When Ni3Pt2Y (P6/mmm) is calculated with r2SCAN, the 11 component of the elastic stiffness tensor in Voigt notation is 272 GPa, the 12 component of the elastic stiffness tensor in Voigt notation is 134 GPa, the 13 component of the elastic stiffness tensor in Voigt notation is 104 GPa, the 33 component of the elastic stiffness tensor in Voigt notation is 350 GPa and the 44 component of the elastic stiffness tensor in Voigt notation is 68.5 GPa.
When C5H6O4S3 (C2/c) is calculated with r²SCAN+rVV10, the calculated minimum direct band gap is 2.67 eV.
We ran r²SCAN+rVV10 on RbTlAu2I4 (I222) and found that its E_form is -0.61 eV atom⁻¹.
When NpO6TiTl (P312) is calculated with r2SCAN, the ΔE_hull is 112 meV per atom, the E_coh is 5.66 eV atom⁻¹, the volumetric mass density is 6.44 g cm⁻³ and the ΔE_f with SOC is -2.550 eV atom⁻¹.
We ran r²SCAN+rVV10 on Br6Cs2Ir (Fm-3m) and found that its E_form is -1.17 eV atom⁻¹.
We ran r2SCAN on Be9ScTc2 (P63/mmc) and found that its magnitude of C_Q(Tc) is 10.4 MHz and its highest-frequency Tc NQR line is 1.74 MHz.
We ran r2SCAN on AgCuO2 (C2/m) and found that its B_0 is 65 GPa. In the lab, AgCuO2 (C2/m) shows a bulk modulus of 118.2 GPa (high-pressure X-ray powder diffraction to 36 GPa).
We ran r²SCAN+rVV10 on Ni2Te (P-3m1) and found that its zz component of the Te electric-field-gradient tensor in its principal axis system is -4.30 ×10²¹ V/m² and its EFG asymmetry parameter η at the Te site is 0.00.
When CoH2O6Pu (P-1) is calculated with r²SCAN+U, the electron DOS mass m_de is 3.4 m₀, the effective density of states in the conduction band at 300 K is 1.6e+20 cm^-3, the energy separation to the next conduction band of the same spin is 0.18 eV, the energy separation to the opposite-spin conduction band minimum is 0.57 eV, the hole effective mass is 2.7 m₀ and the hole DOS mass m_dh is 3.5 m₀.
When Ge7Ru2Sr3 (Cmmm) is calculated with r2SCAN, the mean Bader basin volume V_Bader of Sr is 18.0 Å³, the mean Bader basin volume V_Bader of Ru is 21.4 Å³ and the mean Bader basin volume V_Bader of Ge is 23.1 Å³.
We ran r²SCAN+rVV10 on LaPd2Sb2Sr (P63/mmc) and found that its volume per atom is 26.1 Å³/atom.
When Ca2O6Os (P42/mnm) is calculated with r2SCAN, the electron eff. mass (ab plane) is 1.6 m₀ and the electron mass parallel to the c-axis is 2.4 m₀.